DFT results

compound; space group; system; theory; remark; result; lab value
Ba4Mg3Cd; Im-3m; -; BEEF-vdW; -; cell volume per atom 41 Å3/atom; -
(11-20)-oriented trigonal TlCdSbBr6 surface; P312; 10.7 Å film; HLE16; -; conduction band minimum below the vacuum level 5.1 eV; -
monoclinic GeSiN2O; Cc; -; HSE06; -; cell volume per atom 13 Å3/atom; -
Cu4TiSiSe2Te4; Cm; -; r2SCAN; -; cell volume per atom 24 Å3/atom; -
(11-20)-oriented Zr2PbC MAX phase surface; -; 8.4 Å film; r2SCAN; -; "average nearest-neighbour interatomic distance 2.442 Å; film thickness measured between the outermost atomic centers 7.065 Å; minimum nearest-neighbour distance 2.178 Å"; -
orthorhombic VIr; -; -; HSE12s; -; DOS within ~0.2 eV of E_F 0.143 states/eV per atom; -
MnRu4Ir; Pm; -; TASK; -; "DOS within ~0.4 eV of E_F 0.889 states/eV per atom; spin polarization near the Fermi level 11.20 %; maximum atom-resolved spin moment 3.588 Bohr magnetons"; -
rhombohedral Ca2BiSb; R3m; neutral V_{Ca} (site 2 of 2), 32-atom cell, from the pure elements; PBEsol; -; formation energy 2.6 eV; -
tetragonal B4CO4; I-4; -; MACE-MPA-0 (machine-learned potential); -; bulk modulus B 224 GPa; -
MoSi2-type Ti2Pd; I4/mmm; Mo substituting for Ti, 1 in 18; r2SCAN; -; "cell length a 3.093 Å; length of lattice vector c 9.983 Å; average distance from the dopant site to its 14 nearest neighbors 2.937 Å; relative change in mean atomic volume -0.049 %"; -
hexagonal ZrTiAs2; P6_3mc; Mo_{Ti}, 1 in 8; HSE06; doubtful: it includes the strain energy of another functional's geometry; substitution energy 2.3 eV; -
CaPtPdAl2; P4/nmm; -; PBEsol; -; DOS within ~0.4 eV of E_F 0.494 states/eV per atom; -
(101)-oriented tetragonal Nb4WSi3 surface; I4/mcm; 11.2 Å film; r2SCAN; -; DOS within ~0.2 eV of E_F 0.486 states/eV per atom; -
orthorhombic Sr3Zn11; Immm; Ta_{Sr} (17-fold site), 11.1% Ta; PBEsol; -; "cell length a 4.409 Å; cell parameter along the b axis 8.893 Å; length of lattice vector c 13.20 Å; average distance from the dopant site to its 17 nearest neighbors 3.115 Å; relative change in mean atomic volume -3.464 %"; -
orthorhombic TeO2; Ima2; S_{O} (site 2 of 3), 1 in 32; HISS; -; "theoretical widest DOS gap near the Fermi level E_F 3.841 eV; theoretical HOMO-LUMO energy gap ΔE_HL 3.841 eV"; undoped TeO2 (P43212): band gap 3.69 eV (powder, 295 K, diffuse reflectance)
(110)-oriented cubic RuCuZn2 surface; Fm-3m; 4.2 Å film; HSE06; -; DOS within ~0.2 eV of E_F 0.429 states/eV per atom; -